| crystal | space group | case | expt. | theory | remark | result |
|---|---|---|---|---|---|---|
| alpha-rubidium azide | I4/mcm, No. 140 | - | - | HSE06 hybrid DFT | - | calculated E$_g$ 5.54 eV |
| ZrO (zirconium monoxide) | P4/nmm, No. 129 | - | - | r2SCAN meta-GGA | without LO-TO splitting | highest Γ-point phonon frequency 490 cm⁻¹ |
| TiZn2Sb | I-4m2 | on the lattice of ZrZn2Sb | - | DFT (PBEsol) | - | ρ$_{0λ}$ within the basal plane 14.85 10⁻¹⁶ Ω m²; ρ$_0$ × λ (∥ c) 22.68 10⁻¹⁶ Ω m² |
| In$_2$AlNb$_6$C$_3$ | Cm, No. 8 | - | - | DFT-LDA | - | density of states within about 0.4 eV of the Fermi energy 0.389 states/eV per atom |
| post-perovskite MgGeO3 | Cmcm | -1% biaxial strain in the (100) plane | unstrained MgGeO3 (Pbca): optical gap 5.68 eV (polycrystal, 295 K, diffuse reflectance) | r2SCAN meta-GGA | - | calculated minimum direct energy gap 3.813 eV |
| Cu2GeSe3 | Cmc21 | - | Cu2GeSe3 (Cc): volume 21.48 Å³/atom (293 K, diffraction) | DFT-LDA | - | V/N 20.7 A^3/atom |
| ScRhTe | F-43m | - | - | DFT-LDA | - | V/N 19.6 A^3/atom |
| GaInTe$_2$S | Cm, No. 8 | - | - | BEEF-vdW | - | ΔE$_f$ -0.36 eV per atom |